DFT results

PtCu3 (space group Pm-3m) by r2SCAN0 -> volume 12.5 Å³/atom
La10OSe14 (space group I41/acd) by r2SCAN -> volume 27.1 Å³/atom; vs experiment: volume 26.70 Å³/atom (293 K, diffraction)
D022 TaPd3 by r2SCAN0 -> volume 14.9 Å³/atom; vs experiment: volume 15.01 Å³/atom (diffraction)
tetragonal BiOBr (space group P4/nmm) by B3LYP (remark: it relaxed far from the starting structure) -> volume 30.6 Å³/atom; vs experiment: volume 20.64 Å³/atom (diffraction)
defect chalcopyrite CdGa2S4 (space group I-4) by PBEsol -> volume 22.2 Å³/atom; vs experiment: volume 22.37 Å³/atom (diffraction)
BaSnS2 (space group P21/c) by RPBE (remark: it relaxed far from the starting structure) -> volume 32.8 Å³/atom; vs experiment: volume 28.57 Å³/atom (diffraction)
Gd4GaSbS9 (space group Aea2) by optB88-vdW -> volume 22.5 Å³/atom; vs experiment: volume 22.16 Å³/atom (293 K, diffraction)
CsCl-type ZrRu by BEEF-vdW -> volume 17.6 Å³/atom; vs experiment: volume 17.16 Å³/atom (diffraction)
antifluorite K2O (space group Fm-3m) by r2SCAN -> volume 21.4 Å³/atom; vs experiment: volume 22.22 Å³/atom (diffraction)
rock-salt CaSe (space group Fm-3m) by rev-vdW-DF2 -> volume 25.7 Å³/atom
cubic Laves phase HfV2 by r2SCAN+D4 -> volume 16.7 Å³/atom; vs experiment: volume 16.80 Å³/atom (diffraction)
marcasite FeTe2 (space group Pnnm) by LDA -> volume 19.9 Å³/atom; vs experiment: volume 21.44 Å³/atom (diffraction)
ZrSe3 (space group P21/m) by revTPSS -> volume 24.6 Å³/atom; vs experiment: volume 23.89 Å³/atom (diffraction)
Cu3Au-type PdCu3 by MS2 -> volume 12.2 Å³/atom; vs experiment: volume 12.56 Å³/atom (diffraction)
Th3N4 (space group R-3m) by HSEsol -> volume 16.5 Å³/atom; vs experiment: volume 16.94 Å³/atom (diffraction)
α-Bi2O3 (space group P21/c) by optB86b-vdW -> volume 16.5 Å³/atom; vs experiment: volume 16.47 Å³/atom (diffraction)
wurtzite BeO (space group P63mc) by PBE+D3 -> volume 6.8 Å³/atom; vs experiment: volume 6.90 Å³/atom (diffraction)
α-PbAlO(BO3) by BLYP -> volume 12.6 Å³/atom; vs experiment: volume 11.33 Å³/atom (diffraction)
Ruddlesden–Popper Sr3Ti2O7 by PBE -> volume 13.2 Å³/atom; vs experiment: volume 12.92 Å³/atom (diffraction)
zinc-blende ZnS (space group F-43m) by revPBE+D3 -> volume 19.2 Å³/atom; vs experiment: volume 20.51 Å³/atom (diffraction)
Sr2SnS3F2 (space group Pnma) by vdW-DF-cx -> volume 20.5 Å³/atom; vs experiment: volume 20.79 Å³/atom (diffraction)
Cr2SiO4 (space group Fddd) by BLYP -> volume 11.9 Å³/atom; vs experiment: volume 10.89 Å³/atom (diffraction)
K3Ta2AsS11 (space group Cc) by MS2 -> volume 25.6 Å³/atom; vs experiment: volume 24.22 Å³/atom (100 K, diffraction)
orthorhombic CuFe2S3 by revPBE -> volume 18.8 Å³/atom; vs experiment: volume 18.58 Å³/atom (diffraction)